| Crystal | Symmetry | Case | measured | Theory | Remark | Result |
|---|---|---|---|---|---|---|
| Nb2Co2InSb | I-42d | - | - | r2SCAN | - | peak electromechanical coupling k² of the shear thickness mode 9.8 %; largest effective e_31 of a substrate-clamped film 2.02 C/m2; (e_31,f²/ε)_max 12.4 GPa |
| Tl3Ca2USe6 | C2/m | - | - | r2SCAN+rVV10 | - | average on-site force constant of Tl 26 N/m; average on-site force constant of Ca 77 N/m; average on-site force constant of U 230 N/m; average on-site force constant of Se 78 N/m |
| As2 Cd1 | I4122, no. 98 | Cd 3d photoelectron line, reference: cadmium, in space group 194 | - | r2SCAN | - | binding energy below the valence band edge 404.60 eV; XPS binding energy shift -0.60 eV; core-level shift excluding final-state screening -1.10 eV; screening contribution to ΔE_B 0.50 eV |
| In1 Pb1 Rh3 S2 | R-3m, no. 166 | free carriers (electrons) | - | HSE06 with spin–orbit coupling | - | thermoelectric power at room temperature and a carrier density of 1e+18 cm⁻³ -18 uV/K; thermoelectric power at room temperature and a carrier density of 1e+19 cm⁻³ -18 uV/K; thermoelectric power at room temperature and a carrier density of 1e+20 cm⁻³ -18 uV/K; thermoelectric power at room temperature and a carrier density of 1e+21 cm⁻³ -17 uV/K |
| MgZnPtO4 | Imma | - | - | r2SCAN | - | band center of the strongest IR absorption 545 cm^-1; infrared intensity I_IR of the strongest IR-active phonon 1026 km/mol; total integrated IR intensity 3398 km/mol; maximum polar LO phonon wavenumber 687 cm^-1 |
| chalcopyrite AgGaSe2 | I-42d, no. 122 | - | - | r2SCAN+rVV10 | - | average on-site force constant of Ag 51 N/m; average on-site force constant of Ga 154 N/m; average on-site force constant of Se 136 N/m |
| Ruddlesden-Popper Sr2TiO4 | - | - | electronic permittivity = 4.5 (powder, infrared reflectivity fit) | r2SCAN | - | high-frequency relative permittivity 4.55; ionic contribution to the dielectric constant 55.1; refractive index 2.13; refractive index anisotropy (Δn) 0.053; electronic zero-frequency reflectivity R(0) 0.131; electronic polarisability 12.3 Å³ per formula unit |
| CaAg2V4O12 | P4/nbm | at 600 K | - | r2SCAN | - | median phonon MFP for thermal transport 2.8 nm; median v_g (heat carriers) 2.1 km/s; median relaxation time of heat-carrying phonons 1.8 ps |
| N3 Ru1 Sr1 | P2/m, no. 10 | - | - | r2SCAN | - | vibrational contribution to the free energy at 50 K 72 meV per atom; vibrational contribution to the free energy at 100 K 70 meV per atom; vibrational contribution to the free energy at 200 K 58 meV per atom; vibrational contribution to the free energy at 298 K 38 meV per atom; vibrational contribution to the free energy at 600 K -57 meV per atom; vibrational contribution to the free energy at 1000 K -238 meV per atom |
| O5 Sc2 Se1 | P21/c, no. 14 | - | - | r2SCAN | - | shortest Se–O distance 1.67 angstrom; shortest Sc–O distance 2.01 angstrom |
| Ag1 Cr1 Hf1 S4 | Cm, no. 8 | - | - | r2SCAN and PBEsol+U | - | largest longitudinal piezoelectric stress constant 0.49 C/m2; unsigned hydrostatic piezo coefficient d_h 11.6 pC/N |
| Cu2 Mn1 Se4 Si1 | Pmn21, no. 31 | - | - | r2SCAN | - | shortest Si–Se distance 2.29 angstrom; shortest Cu–Se distance 2.40 angstrom; shortest Mn–Se distance 2.52 angstrom |
| Ba1 F5 Ni1 | P212121, no. 19 | for T = 600 K | - | r2SCAN+U | - | frequency ω at which the normalized cumulative κ_L of 100 nm grains reaches 50% 46 cm^-1; frequency ω at which the normalized cumulative κ_L of 100 nm grains reaches 90% 103 cm^-1 |
| Ag2 Cd1 S3 Se1 Sn1 | Cm, no. 8 | - | - | r2SCAN+rVV10 | - | vibrational contribution to the free energy at 50 K 27 meV per atom; vibrational contribution to the free energy at 100 K 20 meV per atom; vibrational contribution to the free energy at 200 K -6 meV per atom; vibrational contribution to the free energy at 298 K -43 meV per atom; vibrational contribution to the free energy at 600 K -199 meV per atom; vibrational contribution to the free energy at 1000 K -465 meV per atom |
| Ba3 Ca1 Ir1 O6 | R-3c, no. 167 | - | - | PBEsol+U | - | high-frequency relative permittivity 5.93; ionic contribution to the dielectric constant 10.4; refractive index 2.44; refractive index anisotropy (Δn) 0.140; electronic zero-frequency reflectivity R(0) 0.175; electronic polarisability 25.7 Å³ per formula unit |
| O6 Sr1 Te1 Zr1 | P312, no. 149 | for T = 300 K | - | r2SCAN | - | median phonon MFP for thermal transport 25 nm; median v_g (heat carriers) 2.5 km/s; median relaxation time of heat-carrying phonons 10 ps |
| Ca1 Hf1 O8 P2 | C2/m, no. 12 | - | - | HSE06 | - | high-frequency relative permittivity 2.79; refractive index 1.67; refractive index anisotropy (Δn) 0.024; electronic zero-frequency reflectivity R(0) 0.063; electronic polarisability 14.0 Å³ per formula unit |
| B6 O13 Zn4 | I-43m, no. 217 | - | - | r2SCAN | signs depend on the cell's orientation | e14 -0.16 C/m2 |
| O6 Sb2 U1 | C2/m, no. 12 | - | - | r2SCAN+rVV10 | without LO-TO splitting | top zone-centre optical mode 803 cm^-1 |
| MgZn2BeO4 | I-42m | electrons | - | HSE06 with spin–orbit coupling | - | thermoelectric power at 900 K and a carrier density of 1e+18 cm⁻³ -498 uV/K; thermoelectric power at 900 K and a carrier density of 1e+19 cm⁻³ -303 uV/K; thermoelectric power at 900 K and a carrier density of 1e+20 cm⁻³ -128 uV/K |
| Mn3Cr2Si3O12 garnet | - | - | - | r2SCAN+U | - | energy above the convex hull 14 meV per atom; density 4.43 g/cm3 |
| Fe1 Pt1 Sb2 Zr2 | I-42d, no. 122 | for T = 300 K | - | r2SCAN | - | phonon thermal conductivity along the a axis 9.7 W m-1 K-1; κ_L,b 9.7 W m-1 K-1; κ_L,c 9.2 W m-1 K-1 |
| hexagonal YInO3 | P63cm, no. 185 | - | - | r2SCAN | - | fixed-lattice el-ph contribution to dE_g/dT at room temperature -0.59 meV/K; band gap ZPR at fixed lattice parameters -383 meV; vibrational correction to the static bandgap at room temperature without lattice expansion -473 meV |
| C2 Y1 | C2/m, no. 12 | - | - | r2SCAN | - | percentage change in lattice constant a for a volume change of 1% 0.38; per cent change in b-axis length for a unit-cell volume change of 1 per cent 0.35; percentage lattice strain Δc/c at 1% volume dilatation 0.27 |
| D022 NbPd3 | I4/mmm | at 600 K | - | r2SCAN | - | median phonon MFP for thermal transport 6.5 nm; median v_g (heat carriers) 2.1 km/s; median relaxation time of heat-carrying phonons 3.6 ps |
| PbFCl-type BaClF | - | - | - | r2SCAN | - | average on-site force constant of Ba 96 N/m; average on-site force constant of Cl 42 N/m; average on-site force constant of F 61 N/m |
| Al1 Cu2 Ga1 S4 | I-4, no. 82 | - | - | r2SCAN | - | largest longitudinal piezoelectric stress constant 0.14 C/m2; maximum longitudinal piezoelectric strain constant 1.3 pC/N; max. shear d coefficient 2.3 pC/N; unsigned hydrostatic piezo coefficient d_h 0.0 pC/N; maximum longitudinal piezoelectric voltage coefficient g_33* 16.7 mV m/N; max. coupling kt² 0.2 % |
| Ir1 O6 Ru1 Sr1 | P312, no. 149 | for T = 600 K | - | r2SCAN | - | a-axis lattice thermal conductivity of a single 100 nm grain 2.9 W m-1 K-1; intragrain lattice thermal conductivity along b for a grain size of 100 nm 2.9 W m-1 K-1; c-axis lattice thermal conductivity of a single 100 nm grain 1.4 W m-1 K-1 |
| Au1 In1 S1 | P21/c, no. 14 | - | - | HSE06 with spin–orbit coupling | - | σ/τ at zero doping and T = 900 K 0.0034 ×10¹⁸ per Ω m s |
| N2 Zn3 | Ia-3, no. 206 | - | - | r2SCAN | may be too low, without LO-TO splitting | highest lattice vibrational frequency 583 cm^-1 |
| In1 Nb1 O4 | C2/m, no. 12 | - | - | r2SCAN | - | maximum polar LO phonon wavenumber 990 cm^-1 |
| O12 P2 Se1 Zr2 | Cc, no. 9 | - | - | r2SCAN | has imaginary modes | maximum imaginary frequency in the phonon spectrum (given as negative) -23 cm^-1; highest lattice vibrational frequency 1202 cm^-1; frequency of the highest longitudinal optical (LO) mode at the Γ point 1202 cm^-1 |